Calculated properties

| Compound | Space group | Method | Result | expt. |
|---|---|---|---|---|
| AlNb3O9 | P-6c2 | DFT-r2SCAN | ΔE_f -2.79 eV atom⁻¹ | - |
| SrP2 | Pna21 | diffusion Monte Carlo on cohesion (with LDA's fixed nodes, against r2SCAN) | change in cohesive energy on going from DFT to diffusion QMC -0.14 eV atom⁻¹ | - |
| LiCd2InTe4 | I-42m | r2SCAN+rVV10 | incompressibility 34 GPa | - |
| CuCdGaS3 | Cm | a photovoltaic cell's simulation (drift-diffusion, with HSE06's gap and AMSET on r2SCAN's bands) | photovoltaic efficiency η under lamplight 17.3 %; FF under lamp light 72 %; short-circuit responsivity under the lamp spectrum 434 mA/W; PV cell open circuit voltage under lamp irradiation 0.55 V | - |
| TmNiGe3 | Cmmm | r2SCAN+rVV10 | density ρ 8.58 g/cm^3; signed distance to the hull of all other phases (positive above) -9 meV per atom; density of states at the Fermi level 0.24 per eV per atom | - |
| Zn2OS | I-42d | the relaxation of a second structure type (r2SCAN) | DFT-calculated bandgap of the α-NaFeO2-type phase 0.00 eV | - |
| ScMgNb | P4/nmm | DFT-r2SCAN | elastic shear modulus 35 GPa; modulus of elasticity in tension 89 GPa | - |
| Fe4GaAl3 | P2/m | revTPSS | largest local moment 1.68 μB; spontaneous magnetization 0.00 T; magnitude of the spin polarization at the Fermi level 0.00 %; FM stabilisation energy against the most favourable competing order -15 meV per magnetic atom | - |
| CdInPS | R3m | DFT-r2SCAN | magnetic moment 0.00 μB/atom | - |
| MgZnNiMnTi4O12 | P1 | r2SCAN+U | cell volume per atom 10.4 Å3/atom | - |
| Sr2AuPb2(10-1) surface | C2/m | DFT-r2SCAN | surface energy σ 0.63 J m⁻² | - |
| Ca3Ru2O7 | Cmc21 | PBEsol+DMFT at 600 K, paramagnetic | mass renormalisation factor within DMFT 3.51; linear specific-heat coefficient γ (DMFT, per f.u.) 116.2 mJ/(mol K²); maximum root-mean-square z component of the instantaneous local moment in DMFT 1.96 μB; largest long-time local moment (z component, paramagnetic DMFT) 1.46 μB; calculated energy gap of the paramagnetic state from dynamical mean-field theory 0.0 eV | - |
| Co2V2O7 | P21/c | r2SCAN+U | elastic shear modulus 51 GPa; modulus of elasticity in tension 132 GPa | - |
| AuTaS2 | P-6m2 | DFT-r2SCAN | density ρ 9.86 g/cm^3; signed distance to the hull of all other phases (positive above) 10 meV per atom; density of states at the Fermi level 0.09 per eV per atom | - |
| MgHgSi2P4 | I-4 | a photovoltaic cell's simulation (drift-diffusion, with HSE06's gap and AMSET on r2SCAN's bands) | η_PV (638 nm laser illumination) 0.00 % | - |
| orthorhombic NdCrO3 | - | r2SCAN+U | cell volume per atom 11.6 Å3/atom | volume 11.33 Å³/atom (diffraction) |